Calculated properties

| formula | symmetry | functional | calculated Eg [eV] | observed |
|---|---|---|---|---|
| GaAlAsP | I212121, #24 | HSE06 | 2.16 | - |
| defect chalcopyrite CdGa2S4 | I-4 | DD-r2SCANH with spin-orbit coupling | 3.85 | band gap 3.44 eV |